DFT results

ScRbSe2 (P-3m1), fixed KScSe2 cell by LDA+SOC -> calculated minimum direct energy gap 1.431 eV
Pd2B (Pnnm), -1% uniaxial strain along [001] by r2SCAN -> lowest zone-centre optic mode frequency (negative when imaginary) 95.47 cm^-1
In3Nb2HfTi6 (Cmmm), -2.4% isotropic strain within the (001) plane by PET-OMat-S (machine-learned potential) -> strain energy E_s 8.038 meV atom⁻¹, direction-averaged in-plane stress σ_ip (positive for tension) -3.018 GPa
MnBaSO (P21/m), +2% isotropic strain within the (010) plane by r2SCAN+rVV10 -> net magnetic moment μ 0.0 μB/atom
Cs4AuCl3 (Pm-3m) by LDA -> mean atomic volume 39 Å3/atom
Sn2TiS3Se3 (P3m1) by r2SCAN+D3(BJ) (remark: without LO-TO splitting) -> highest Γ-point phonon frequency 345 cm^-1
Zr5SiN8 (R-3m) by PET-OMat-S (machine-learned potential) -> formation enthalpy -1.3 eV atom⁻¹
RuLaBa2O6 (P-1) by B3PW91 (remark: not the ground state) -> largest local spin magnetic moment μ_spin 2.146 Bohr magnetons [lab value: ordered moment = 1.96 μB (powder, for Ru, neutron diffraction)]
GaAl2Ag3Sc3Li3 (Imm2), -0.5% isotropic strain within the (001) plane by r2SCAN (remark: without LO-TO splitting) -> highest Γ-point phonon frequency 400 cm^-1
AlCuSr2 (R3m) by PBEsol (remark: without LO-TO splitting) -> highest Γ-point phonon frequency 257 cm^-1
GaAgTi (P4/nmm) by PET-MAD-S 1.6 (machine-learned potential) -> polycrystalline shear modulus in the Voigt-Reuss-Hill approximation 39.77 GPa, Hill-averaged Young's modulus 105.4 GPa, C11 165.5 GPa, C12 46.58 GPa, C13 87.63 GPa, C33 128.7 GPa
LuHCl (R-3m) by BEEF-vdW -> formation enthalpy -1.4 eV atom⁻¹
ZnMg3O4 (Pm-3m), at 20 gigapascals by mBJ -> calculated minimum direct energy gap 6.724 eV
Ga5ZnZr2 (Cmmm) by PET-MAD-S 1.6 (machine-learned potential) -> lowest zone-centre optic mode frequency (negative when imaginary) -76.39 cm^-1
monoclinic zirconium dioxide (P21/c), -1.2% strain applied along the [010] axis by r2SCAN -> mean atomic volume 12 Å3/atom [lab value: unstrained ZrO2 (P21/c): volume = 11.88 Å³/atom (diffraction)]
MgHfPdIn (F-43m) by PBEsol (remark: doubtful) -> Fermi-surface average of v_F 5.894 10⁵ m/s
MgRb2O2 (Ibam) by PBEsol (remark: without LO-TO splitting) -> highest Γ-point phonon frequency 530 cm^-1
PtCsH2 (Cmcm) by HSE06 -> mean atomic volume 23 Å3/atom
PdBaP (P63/mmc), fixed BaCuP cell by HSE06 -> electronic DOS in a window of about ±0.2 eV centered on the Fermi energy 0.449 states/eV per atom
InGaTi4 (P-6m2) by PET-MAD-S 1.6 (machine-learned potential) -> C44 47.49 GPa, ν_H 0.296, polycrystalline longitudinal sound velocity 5.459 km s⁻¹, isotropic aggregate V_S 2.939 km s⁻¹, Debye temperature from elastic wave velocities 378.1 K
SnTi2Sr2O8 (C2/m) by HSE06 -> mean atomic volume 14 Å3/atom
NiPt2Mg (Cmmm) by mBEEF -> mean atomic volume 14 Å3/atom
Zn4Cd2SeS5 (P1) by Stillinger-Weber (force field) -> mean atomic volume 22 Å3/atom
Sc2PdRh (P4/mmm) by PET-OMAD-S (machine-learned potential) -> lowest zone-centre optic mode frequency (negative when imaginary) 102.9 cm^-1